Calculated properties

Crystal & Space group & Theory & Cell volume per atom [Å^3/atom] & lab value \\
\hline
Ni$_{15}$Cu$_4$Ge & P4/mmm, no. 123 & r²SCAN & 11 & - \\
Cd$_2$PCl & I-42d, no. 122 & r2SCAN+rVV10 & 27 & - \\
Cs$_2$LiBi & Cmcm, no. 63 & r2SCAN+rVV10 & 45 & - \\
Ni$_5$GeP & P4/mmm, no. 123 & r²SCAN & 11 & - \\
TiV$_2$Mo & P4/mmm, no. 123 & r²SCAN & 15 & - \\
Y$_3$Cu$_9$Al$_2$ & Immm, no. 71 & r²SCAN & 16 & - \\
CsNpF4 & Pnma & r2SCAN+U & 18 & - \\
FeZrTe$_2$ & Pmna, no. 53 & r2SCAN+rVV10 & 26 & - \\
YPd4Sn3 & Pm & r²SCAN & 19 & - \\
magnesium manganese(III) oxide & Cc, no. 9 & r2SCAN+U & 11 & MgMn2O4 (I41/amd): volume = 10.88 Å³/atom (diffraction) \\
molybdenum iron boride & Immm, no. 71 & r²SCAN & 10 & Mo2FeB2 (P4/mbm): volume = 10.60 Å³/atom (diffraction) \\
La5RhAu2N & Cmc21 & r²SCAN & 28 & - \\
Y2Ir5ZnB2 & P4/mbm & r²SCAN & 14 & - \\
KAg3TiS4 & P-43m & r2SCAN+rVV10 & 25 & - \\
La4Ni3Pb4 & R3 & r²SCAN & 26 & - \\
NaLiCO3 & P1 & r²SCAN & 11 & volume = 10.78 Å³/atom (295 K, diffraction) \\
La$_2$MgAu$_3$Al$_4$ & P-4m2, no. 115 & r²SCAN & 21 & - \\
Sc$_8$ZnC$_4$ & C2/m, no. 12 & r²SCAN & 17 & - \\
C$_{13}$H$_{15}$NO$_4$ & P-1, no. 2 & r2SCAN+rVV10 & 9 & - \\
Ca$_3$Pt$_7$Al$_2$ & R-3m, no. 166 & r²SCAN & 18 & - \\
Zr$_2$AuZn$_6$ & P-3m1, no. 164 & r²SCAN & 16 & - \\
La$_2$Au$_4$Zn$_3$Ge & P-4m2, no. 115 & r²SCAN & 21 & - \\
Li$_2$BaSiS$_4$ & I-42m, no. 121 & r²SCAN & 22 & - \\
Sr$_2$Pd$_4$In$_3$Ga & P-4m2, no. 115 & r²SCAN & 23 & - \\
Ni$_{12}$RhGa$_3$ & P4/mmm, no. 123 & r²SCAN & 11 & - \\
Ni$_3$Pt$_2$Si$_2$ & C2/m, no. 12 & r²SCAN & 12 & - \\
Sr2CuAl & Amm2 & r²SCAN & 31 & - \\
C$_{22}$H$_{20}$N$_4$O$_6$ & P-1, no. 2 & r2SCAN+rVV10 & 9 & - \\
BiPd$_2$Te$_3$ & P-3m1, no. 164 & r2SCAN+rVV10 & 25 & - \\
C$_3$H$_6$ClN$_3$ & P2$_1$/c, no. 14 & r2SCAN+rVV10 & 10 & volume = 10.74 Å³/atom (293 K, diffraction) \\
CsHgPuSe$_3$ & Cmcm, no. 63 & r2SCAN+rVV10 & 32 & - \\
Sr$_3$Sc$_2$O$_5$Se & P4/mmm, no. 123 & r²SCAN & 17 & - \\